Calculated properties

sinoite (Si2N2O), [001], [100] shear strain component = +4.5% by DFT-PBE => avg. NN distance rNN 1.677 Å, shortest O–neighbor distance in the first coordination shell 1.639 Å, distance from oxygen to the furthest atom in its first coordination sphere 1.641 Å
wurtzite AlN in P6_3mc, no. 186, +0.5% biaxial strain parallel to (10-10) by MEAM (force field) => volume per atom 10.5 Å³/atom; vs experiment: unstrained AlN (P63mc): volume 10.43 Å³/atom (diffraction)
Pb2SbBr in P3m1, no. 156 by DFT-PBE => elastic tensor component C11 35.42 GPa, elastic tensor component C12 16.25 GPa, elastic tensor component C13 15.46 GPa, elastic tensor component C33 23.28 GPa, elastic tensor component C44 -2.26 GPa
In4Ga4As3Sb5 in Pmm2 by PET-OMat-S (machine-learned potential) => Debye characteristic temperature from elastic data 224.8 K
In3GaSb2Bi2 in Cm by DFT-PBEsol (remark: doubtful) => D(E) averaged from about 0.2 eV below to about 0.2 eV above EF 0.051 states/eV per atom
β-Ge3N4 in P63/m by DFT (r2SCAN) => length of lattice vector a 8.052 Å, c lattice constant 3.083 Å, mass density 5.256 g cm⁻³, avg. NN distance rNN 1.836 Å; vs experiment: a = 8.028, c = 3.077 Å (β); Ge3N4 (hexagonal): density 5.25 g/cm³ (powder, 298 K)
2H-SnS2, +1% uniaxial strain parallel to [1-100] by GW (G0W0 from PBE) => calculated min. direct gap 2.469 eV; vs experiment: unstrained SnS2 (CdI2 type (C6), P-3m1): smallest direct gap 2.88 eV (direct transition, optical absorption)
rock salt NaF, 6 GPa by DFT (r2SCAN) => volume per atom 11.0 Å³/atom; vs experiment: NaF (Fm-3m) at ambient pressure: volume 12.49 Å³/atom (341 K, diffraction)
Zn2CdMg3Se6 in P3m1, no. 156, [1-100], [0001] shear strain component = +3.38% by DFT-PBE => lowest ω_opt(Γ) (< 0 if imaginary) 24.10 cm-1
MgPbS2 in R3m, no. 160, 3 GPa by rev-vdW-DF2 => length of lattice vector a 3.981 Å, c lattice constant 23.03 Å, mass density 4.659 g cm⁻³, avg. NN distance rNN 2.499 Å, shortest Pb–neighbor distance in the first coordination shell 2.726 Å, distance from lead to the furthest atom in its first coordination sphere 2.726 Å
Zn3Mg5O8 in R3m, no. 160, +1% biaxial strain parallel to (0001) by DFT-PBE => strain along the (0001) plane normal -0.404 %
HfO2 in P4_2/nmc, no. 137, +0.75% biaxial strain parallel to (001) by DFT-PBE => volume per atom 11.4 Å³/atom; vs experiment: unstrained HfO2 (P21/c): volume 11.53 Å³/atom (diffraction)